compound	symmetry	system	theory	remark	result	experiment
L21 MnRu2Sn	-	-	PBEsol	not the ground state	density of states N(E) averaged over approximately EF ± 0.2 eV 0.748 states/eV per atom; average band velocity magnitude at EF 2.753 10⁵ m/s; spin polarization near EF 90.36 %; largest local magnetic moment (spin contribution) 3.119 μB	ordered moment = 3.4 μB (for Mn, 15 K, neutron powder diffraction)
intermetallic TiPtAu	I4mm	-	rVV10	-	density of states N(E) averaged over approximately EF ± 0.2 eV 0.496 states/eV per atom; average band velocity magnitude at EF 3.886 10⁵ m/s	-
intermetallic MgYPd2	P4/mmm	-	TASK	-	density of states N(E) averaged over approximately EF ± 0.2 eV 0.333 states/eV per atom; average band velocity magnitude at EF 8.076 10⁵ m/s	-
rubidium oxide (RbO2)	C2/c	(010) surface, film thickness 9.0 Å	r2SCAN	-	density of states N(E) averaged over approximately EF ± 0.2 eV 1.701 states/eV per atom	-
(110) intermetallic TiTaMo2 surface	P4mm	film thickness 4.4 Å	HSE06	-	density of states N(E) averaged over approximately EF ± 0.2 eV 1.035 states/eV per atom	-
titanium germanide (Ti5Ge)	Cmmm	(010) surface, film thickness 19.1 Å	r2SCAN	-	density of states N(E) averaged over approximately EF ± 0.2 eV 1.326 states/eV per atom	-
strontium lanthanum silicide (SrLaSi3)	Cmcm	(001) surface, film thickness 14.1 Å	r2SCAN	-	density of states N(E) averaged over approximately EF ± 0.2 eV 0.523 states/eV per atom	-
Hf2MnIr	P4/mmm	(110) surface, 11.2 Å film	PBEsol	-	density of states N(E) averaged over approximately EF ± 0.2 eV 0.635 states/eV per atom; spin polarization near EF -41.33 %; largest local magnetic moment (spin contribution) 2.529 μB	-
(001) intermetallic HfTiCu surface	P4/nmm	film thickness 10.6 Å	optB88-vdW	-	density of states N(E) averaged over approximately EF ± 0.2 eV 1.347 states/eV per atom	-
(100) intermetallic ScPt2Zn surface	I-4m2	film thickness 3.8 Å	HSE06	-	density of states N(E) averaged over approximately EF ± 0.2 eV 0.304 states/eV per atom	-
(11-20) Sc2SeS surface	R3m	film thickness 9.1 Å	r²SCAN+rVV10	-	density of states N(E) averaged over approximately EF ± 0.2 eV 0.593 states/eV per atom	-
intermetallic HfAgZn	-	slab cut parallel to the (10-10) plane, slab thickness of about 13 Å, indexed in the ordered cell, Ag atoms nearest the surface replaced with Cu	r2SCAN	-	density of states N(E) averaged over approximately EF ± 0.2 eV 0.720 states/eV per atom	-
titanium selenide (TiSe)	-	slab cut parallel to the (11-20) plane, approx. thickness 8 Å, Te instead of the outermost Se	BLYP	-	density of states N(E) averaged over approximately EF ± 0.2 eV 0.932 states/eV per atom	-
zirconium aluminum silicide (Zr2AlSi2)	Immm	(100) surface, film thickness 3.9 Å	PBEsol	-	density of states N(E) averaged over approximately EF ± 0.2 eV 0.765 states/eV per atom	-
(100) intermetallic Pt4Zn3Ga surface	I4/mmm	film thickness 8.0 Å	HSE06	-	density of states N(E) averaged over approximately EF ± 0.2 eV 0.250 states/eV per atom	-
intermetallic SrAg2InGa	Imm2	-	r2SCAN	-	density of states N(E) averaged over approximately EF ± 0.2 eV 0.424 states/eV per atom	-
(110) intermetallic Ir4Ni5 surface	I4/mmm	film thickness 16.5 Å	HSE03	-	density of states N(E) averaged over approximately EF ± 0.2 eV 1.081 states/eV per atom	-
(001) intermetallic CoPt2 surface	I41/amd	film thickness 17.2 Å	HSE06	-	density of states N(E) averaged over approximately EF ± 0.2 eV 0.376 states/eV per atom; spin polarization near EF -8.98 %; largest local magnetic moment (spin contribution) 2.687 μB	-
YRe4Si2	P42/mnm	(001) surface, 10.3 Å film	HSE06	-	density of states N(E) averaged over approximately EF ± 0.2 eV 0.346 states/eV per atom	-
(11-20) WTi2SiC4 surface	P3m1	film thickness 8.1 Å	PBEsol	doubtful: the cell isn't fully relaxed	density of states N(E) averaged over approximately EF ± 0.2 eV 0.409 states/eV per atom	-
(11-20) intermetallic CoAgCu2 surface	R3m	film thickness 5.2 Å	HSE06	-	density of states N(E) averaged over approximately EF ± 0.2 eV 0.296 states/eV per atom; spin polarization near EF -16.16 %; largest local magnetic moment (spin contribution) 2.061 μB	-
RhPd8	I4/mmm	(100) surface, 8.2 Å film	WC	-	density of states N(E) averaged over approximately EF ± 0.2 eV 2.422 states/eV per atom	-
(100) intermetallic SrNiGa3 surface	I4mm	film thickness 10.7 Å	v2-sregTM	doubtful	density of states N(E) averaged over approximately EF ± 0.2 eV 0.590 states/eV per atom	-
SrAu2Ga	P63/mmc	(10-10) surface, 11.7 Å film	MS-PBEl	-	density of states N(E) averaged over approximately EF ± 0.2 eV 0.555 states/eV per atom	-
(110) intermetallic Ag3CuAl2 surface	P4mm	film thickness 8.6 Å	HSEsol	-	density of states N(E) averaged over approximately EF ± 0.2 eV 0.254 states/eV per atom	-
(10-10) intermetallic LaScPd2Ga2 surface	P-3m1	film thickness 7.7 Å	BLYP	-	density of states N(E) averaged over approximately EF ± 0.2 eV 0.908 states/eV per atom	-
(110) intermetallic Nb4RhPt3 surface	P4/mmm	film thickness 3.9 Å	PBEsol	-	density of states N(E) averaged over approximately EF ± 0.2 eV 1.120 states/eV per atom	-
Zr2TiCu	P4/mmm	-	r2SCAN	-	density of states N(E) averaged over approximately EF ± 0.2 eV 0.739 states/eV per atom; average band velocity magnitude at EF 2.881 10⁵ m/s	-
manganese nickel germanide (MnNi4Ge)	-	slab cut parallel to the (100) plane, slab thickness of about 11 Å, indexed in the ordered cell, Ni atoms nearest the surface replaced with Fe	HSE06	-	density of states N(E) averaged over approximately EF ± 0.2 eV 0.229 states/eV per atom; spin polarization near EF 17.93 %; largest local magnetic moment (spin contribution) 3.829 μB	-
(001) intermetallic RhBi2 surface	P21/c	film thickness 12.3 Å	PBEsol	-	density of states N(E) averaged over approximately EF ± 0.2 eV 0.501 states/eV per atom	-
niobium tin selenide (NbSnSe4)	C2/m	-	LDA	-	density of states N(E) averaged over approximately EF ± 0.2 eV 0.445 states/eV per atom	-
palladium telluride (Pd3Te2)	-	slab cut parallel to the (010) plane, around 11 Å in thickness	r2SCAN	-	density of states N(E) averaged over approximately EF ± 0.2 eV 0.591 states/eV per atom	-